First-principles data

Ag4Bi in C2/m | r2SCAN+SOC | volume: 20.0 Å³/atom
RuB in P-6m2 | DFT-PBEsol | volume: 9.9 Å³/atom
Pb3Cl2Br4 in P-3m1, trigonal | rev-vdW-DF2 (remark: doubtful: it relaxed to a cell whose proportions differ from the given one's by over 8%) | volume: 33.7 Å³/atom
Pt3Ag7 in C2/m, monoclinic, -0.75% (001) biaxial strain | DFT (r2SCAN) | volume: 16.4 Å³/atom
W2CrMn in Fm-3m, cubic | SOGGA11 | volume: 13.9 Å³/atom
NaCu3ZrSe2S2 in Cmm2, orthorhombic | r2SCAN+SOC | volume: 22.0 Å³/atom
SrMnO3 in R-3c, rhombohedral, ferromagnetic (0001) sheets with alternating magnetization | hybrid DFT (HSE06) | volume: 10.8 Å³/atom; vs expt.: SrMnO3 (P63/mmc): volume 11.64 Å³/atom (diffraction)
W4NbMo5 in P4/mmm, tetragonal | DFT-PBEsol | volume: 15.6 Å³/atom
NbMo3SSe7 in Pm, monoclinic | GFN1-xTB (tight binding) (remark: doubtful: it relaxed to a cell whose proportions differ from the given one's by over 8%) | volume: 18.9 Å³/atom
YNiIn5 in P4/mmm, tetragonal | DFT (r2SCAN) | volume: 22.3 Å³/atom
MgAl2GeO6 in P-3m1 | PET-OMAD-S+D3(BJ) (machine-learned potential) | volume: 10.5 Å³/atom
Pt5Ag4 in I4/m, tetragonal | SevenNet-l3i5 (machine-learned potential) | volume: 16.5 Å³/atom